GW (G0W0 from r2SCAN) predicts that monoclinic BeSO₄ in Pc, no. 7 has a calculated energy band gap of 10.80 eV.
r2SCAN gives hexagonal TiWFe₂B₂ in P6̄2m, no. 189 (spin-restricted) an E_f of -0.41 eV/atom.
HSEsol predicts that monoclinic Cu₂PdCl₄ in C2/m, no. 12 has a cell volume per atom of 20.7 Å^3/atom.
When Zn2Mo3O8 (P63mc) is measured, the volume is 11.00 Å³/atom (18 K, diffraction). r2SCAN+U predicts that rhombohedral Zn₂Mo₃O₈ in R3̄m, no. 166 has a cell volume per atom of 12.1 Å^3/atom.
r2SCAN+U gives LuNiO3 in P-1 a density of 7.99 g/cm³ and a total DOS at the Fermi energy of 0.029 per eV per atom.
r2SCAN predicts that trigonal CaEuSi₄ in P3̄m1, no. 164 has a largest atomic magnetic moment of 6.77 μB, a Js of 0.63 T, an unsigned degree of spin polarisation at EF of 29 % and an energy change from FM to the most stable non-FM ordering of 0.0 meV per magnetic atom.
r2SCAN gives orthorhombic Lu₁₂Ni₅Ga₂ in Imm2, no. 44 a cell volume per atom of 22.0 Å^3/atom.
r2SCAN+rVV10 gives rhombohedral AgIrF₆ in R3̄, no. 148 a cell volume per atom of 13.6 Å^3/atom.